Compound, Symmetry, Case, Functional, Remark, Result, experiment
fluorite-type cobalt disilicide, -, -0.5% uniaxial strain along [111], GFN1-xTB (tight binding), -, wavenumber of the lowest-lying optical phonon at the Brillouin zone centre (negative if imaginary) 308.5 cm^-1, -
SnPtS₂Se₂, "Pm, monoclinic", -, PET-OMat-S (machine-learned potential), doubtful: it includes the strain energy of another functional's geometry, formation energy per atom -0.4 eV/atom, -
WSnS2Te2, Cm, -, PBE+D3(BJ), -, cell volume per atom 23 Å³ per atom, -
Cs₂Sn₂Cl₃Br₃, "P4mm, tetragonal", -, HSE06@PBE, -, calculated bandgap 1.1 eV, "CsSnCl1.5Br1.5 (alloy, Pm-3m): band gap 2.26 eV (diffuse reflectance)"
PbTi₂ZrO₆, "P4/mmm, tetragonal", -, MACE-MPA-0 (machine-learned potential), without LO-TO splitting, highest Γ-point phonon frequency 760 cm^-1, -
TaV₃C₄, "Pm3̄m, cubic", -, DFT-PBEsol, without LO-TO splitting, highest Γ-point phonon frequency 762 cm^-1, -
GeSc₂SeTe₃, "R3m, rhombohedral", -, DFT-r2SCAN, -, mean density of states in a window of roughly ±0.2 eV centred on EF 0.230 states/eV per atom, -
ordered GeSe₀.₅Te₀.₅, "P4/mmm, tetragonal", at 1.5 GPa, DFT-r2SCAN, -, lattice parameter a 4.071 angstrom; c-axis lattice parameter 5.759 angstrom; calculated density 6.121 g cm⁻³; average distance from each atom to its closest neighbor 2.879 angstrom; minimum distance from Te to its nearest neighbors 2.879 angstrom; longest Te–X distance (X = first-shell neighbor) 2.880 angstrom, -
TeSe₅, "C2, monoclinic", at 3 GPa, DFT-PBE, -, lattice parameter a 7.058 angstrom; b-axis lattice constant 4.046 angstrom; c-axis lattice parameter 10.57 angstrom; calculated density 5.750 g cm⁻³; average distance from each atom to its closest neighbor 2.489 angstrom; minimum distance from Se to its nearest neighbors 2.437 angstrom, -
Mg2SSe, P3m1, -, PET-MAD-S 1.6 (machine-learned potential), -, cell volume per atom 24 Å³ per atom, -
ScCoH₂, "Pmmm, orthorhombic", -, DFT-PBEsol, -, mean density of states in a window of roughly ±0.2 eV centred on EF 0.607 states/eV per atom; Fermi velocity averaged over the Fermi surface 2.972 10⁵ m/s; spin polarization near the Fermi level 0.02 %; largest local magnetic moment (spin contribution) 0.108 Bohr magnetons, -
wurtzite boron phosphide, -, -, DFT-r2SCAN, without LO-TO splitting, highest Γ-point phonon frequency 815 cm^-1, "BP (zinc blende, F-43m): highest zone-centre phonon 794 cm⁻¹ (300 K, Raman scattering)"
Ga₂AlAs₃, "P3m1, trigonal", -, DFT-PBEsol, -, calculated lowest direct band-gap energy E_dir 0.688 eV, -
Cd₂WMoO₈, "P2, monoclinic", -, DFT-PBE, -, cell volume per atom 13 Å³ per atom, -
Al₄Ga₃As₇, "R3m, rhombohedral", R3m order with 14% unlike pairs, DFT-PBE, -, formation energy per atom -0.4 eV/atom, -
lithium metaarsenate, "R3m, rhombohedral", -, PBE+D3, without LO-TO splitting, highest Γ-point phonon frequency 807 cm^-1, -